Computed values

When rhombohedral ordered In$_{0.5}$Al$_{0.5}$P$_{0.5}$Sb$_{0.5}$ (R3m) (at the lattice parameters of InGaPSb) is calculated with PBEsol, the electronic DOS in a window of about ±0.2 eV centered on the Fermi energy is 0.079 states/eV per atom.
We ran HSE06 on rhombohedral ordered Mg$_{0.4}$Cd$_{0.2}$Zn$_{0.4}$O (R3m) (uniaxial strain ε = -1.5% along [0001]) and found that its calculated smallest direct gap is 2.124 eV.
We ran LDA on tetragonal FeZnTe$_2$ (P$\bar{4}$m2) and found that its maximum spin magnetic moment on a single atom is 2.922 Bohr magnetons.
When Pb2LaNbO6 (Pmm2) is calculated with PBE0@PBE, the calculated band gap E$_g$ is 3.6 eV.
When hexagonal Nb$_4$AlC$_3$ (P6$_3$/mmc) (under biaxial strain of -1.5% in the (11$\bar{2}$0) plane) is calculated with r²SCAN, the mean atomic volume is 13 Å^3/atom.
We ran PBE on monoclinic In$_2$Ge$_2$O$_7$ (uniaxial strain ε = +0.8% along [100]) and found that its conduction-band effective mass is 0.23 m_0.
When cubic W$_6$PtCu (Pm$\bar{3}$) is calculated with PET-OMat-S (machine-learned potential), the compression modulus is 269 GPa.
We ran HSE06@PBE on the indium gallium aluminum nitride InGaAl4N6 (P3m1) (+0.75% biaxial strain in the (0001) plane) and found that its calculated smallest direct gap is 2.655 eV.
We ran MACE-MPA-0 (machine-learned potential) on orthorhombic GeSi$_{11}$ (Pmm2) (uniaxial strain ε = +3% along [010]) and found that its E$_{strain}$ is 6.997 meV atom⁻¹ and its uniaxial tensile stress (negative in compression) is 3.599 GPa.
When trigonal Ga$_5$BN$_4$Sb$_2$ (P3m1) is calculated with r2SCAN+rVV10 (remark: doubtful: it includes the strain energy of another functional's geometry), the E$_f$ is -0.3 eV/atom.
When trigonal LiTi$_3$S$_6$ (P$\bar{3}$m1) is calculated with PBE+D3(BJ), the E$_f$ is -1.5 eV/atom.
We ran r²SCAN on orthorhombic Sr$_4$Sc$_2$Co$_2$O$_9$ (Fmmm) and found that its maximum spin magnetic moment on a single atom is 2.460 Bohr magnetons.
When monoclinic ordered Cd$_{0.25}$Mg$_{0.5}$Zn$_{0.25}$S$_{0.75}$Se$_{0.25}$ (Cm) is calculated with r²SCAN, the orientationally averaged effective hole mass (harmonic average) is 0.556 m_0.
We ran PBEsol on wakefieldite (YVO$_4$) (uniaxial strain ε = +1.5% along [110]) and found that its mean transverse normal strain is -0.620 %.
Measurements on Y2MgSe4 (Fd-3m) find a = 11.571 Å (powder XRD). We ran PBE on Y$_2$MgSe$_4$ spinel and found that its crystal density is 4.317 g/cm^3, its average nearest-neighbour interatomic distance is 2.692 Å, its cell length a is 11.68 Å and its avg. NN distance at the Mg site (4 neighbors) is 2.622 Å.
We ran HSE06@PBE on monoclinic ordered Ge$_{0.5}$Si$_{0.5}$O$_2$ (P2$_1$) (under biaxial strain of +2% in the (001) plane) and found that its calculated band gap E$_g$ is 6.2 eV.
When orthorhombic ordered Hf$_{0.25}$Ti$_{0.75}$Si$_2$ (C222) is calculated with LDA, the mean atomic volume is 14 Å^3/atom.
When a free-standing 2D crystal of ordered GaSe$_{0.5}$S$_{0.5}$ (under an in-plane biaxial strain of -1%) is calculated with HSE03 (remark: doubtful), the electron affinity χ is 3.6 eV.
We ran PET-OMat-S (machine-learned potential) on PtNiGeSi (Pm) and found that its Voigt–Reuss–Hill shear modulus is 45.53 GPa and its Young's modulus (Voigt–Reuss–Hill average) is 123.0 GPa.
We ran PW91 on Cu3Au-type Ni$_3$Pt and found that its electronic DOS in a window of about ±0.2 eV centered on the Fermi energy is 1.606 states/eV per atom, its average Fermi velocity is 2.603 10⁵ m/s, its DOS spin polarization near E$_F$ is -61.43 % and its maximum spin magnetic moment on a single atom is 0.674 Bohr magnetons.
We ran PBE on orthorhombic TiNb$_2$N$_3$ (Immm) and found that its compression modulus is 298 GPa.
When orthorhombic Ti$_3$VSi$_2$Ge$_2$ (Pmmm) (under biaxial strain of -1.6% in the (001) plane) is calculated with PBE, the E$_{strain}$ is 3.184 meV atom⁻¹ and the ⟨σ$_∥$⟩ (tension positive) is -2.154 GPa.
When orthorhombic RhCo$_3$ (Cmmm) is calculated with MACE-MPA-0 (machine-learned potential), the E$_f$ is 0.1 eV/atom.
We ran PBEsol on an isolated sheet of aluminium trichloride (-2% biaxial strain in its plane) and found that its E$_{strain}$ is 5.508 meV atom⁻¹ and its mean in-plane stress (σ$_{xx}$ + σ$_{yy}$)/2 (negative in compression) is -1.162 N/m.